First-principles data

Crystal & Symmetry & System & Functional & ab-plane electron-phonon resistivity at 300 K [uOhm cm] & Phonon-limited resistivity along the c axis at 300 K [uOhm cm] & Dimensionless electron–phonon coupling λ$_{el}$-ph & Electron MFP at 300 K [nm] & observed \\
\hline
L11 PdPt & - & - & DFT-PBEsol & 7.868 & 8.508 & 0.380 & 6.960 & - \\
MoP$_4$TaW$_2$ & P-6m2 & - & DFT-r2SCAN & 20.93 & 14.20 & 0.324 & 8.020 & - \\
Cu$_2$Ga$_2$MgTi & P-3m1 & - & DFT-r2SCAN & 13.80 & 14.18 & 0.248 & 10.36 & - \\
Al$_2$C$_4$Ti$_3$W$_3$ & P3m1 & - & DFT-r2SCAN & 58.11 & 717.8 & 0.545 & 2.626 & - \\
Cu$_2$Sn & P4/nmm & - & DFT-r2SCAN & 5.963 & 7.298 & 0.362 & 13.75 & - \\
Au (gold) & - & -0.75% uniaxial strain along [111] & DFT-PBEsol & 2.415 & 2.341 & 0.167 & 36.43 & unstrained Au (Fm-3m): electron–phonon coupling constant 0.13 (femtosecond pump-probe reflectivity); unstrained Au (fcc, Fm-3m): resistivity 2.2 μΩ cm (293 K), resistivity 2.3 μΩ cm (293 K) \\
GaMo$_2$ & I4/mmm & - & DFT-r2SCAN & 66.06 & 47.82 & 1.579 & 2.215 & - \\
Ti$_3$Al (trititanium aluminide) & I4/mmm & - & DFT-PBEsol & 37.66 & 105.9 & 0.456 & 2.856 & Ti3Al (P63/mmc): resistivity 210 μΩ cm, resistivity 118 μΩ cm (295 K) \\